First-principles data

Fe9Be9AlSi8 (space group I4mm)
functional: DFT-r2SCAN
E_form: -0.22 eV atom⁻¹

Au3BaGaS4 (space group Pc, no. 7)
functional: DFT-r2SCAN
magnetic moment: 0.00 Bohr magnetons per atom

Pb7Ti3O20 (space group Cmmm)
functional: r²SCAN+U+rVV10
crystal density: 8.29 g/cm^3
total density of states (TDOS) at EF: 0.028 per eV per atom

germanium(IV) sulfide (GeS2) (space group P-3m1, no. 164)
functional: DFT-r2SCAN
bulk modulus B0: 30 GPa
experiment: GeS2 (amorphous): bulk modulus 13.5 GPa

IrO6Sc2 (space group P4_2/mnm, no. 136)
functional: DFT-r2SCAN
E_form: -2.42 eV atom⁻¹

Mn3Nb2Si (space group P6_3/mmc, no. 194), double counting: fixed, bands: pbesol, kelvin: 600
functional: PBEsol+DMFT at 600 K with a fixed double counting
magnetic-ion PDOS normalized to the total DOS at the poorer DMFT gap edge (0 when the gap is absent or determined by a wide band): 0.00 %

Li2VMo3N6 (space group P63/mcm)
functional: DFT-r2SCAN
crystal density: 6.64 g/cm^3
decomposition energy (negative if stable): -64 meV atom⁻¹
atomization energy per atom: 5.40 eV atom⁻¹
total density of states (TDOS) at EF: 0.05 per eV per atom

O24Sr7V8 (space group Pm-3m, no. 221)
functional: DFT-r2SCAN
crystal density: 5.26 g/cm^3
decomposition energy (negative if stable): 51 meV atom⁻¹
atomization energy per atom: 6.00 eV atom⁻¹

CsRbZnSn (space group Ama2)
functional: DFT-r2SCAN
average volume per atom: 42.0 Å3/atom

rhodium dioxide (RhO2) (space group P-3m1, no. 164)
functional: r²SCAN+rVV10
E_form: -0.77 eV atom⁻¹
experiment: RhO2 (P42/mnm): formation enthalpy -245 kJ/mol (extrapolated from measurements at 850 to 1,050 K, at 298 K, from a solid-state electrochemical cell's emf)

Fe3Mo2W2 (space group P6/mmm, no. 191)
functional: DFT-r2SCAN
magnetic moment: 0.00 Bohr magnetons per atom

Pd3Ge (space group I4/mmm)
functional: DFT-r2SCAN
magnetic moment: 0.00 Bohr magnetons per atom